Calculated properties

NaAsS2 (space group P21/c), on the r2SCAN structure
functional: an optimally tuned hybrid with spin-orbit coupling
calculated direct band gap: 2.62 eV
observed: band gap = 2.23 eV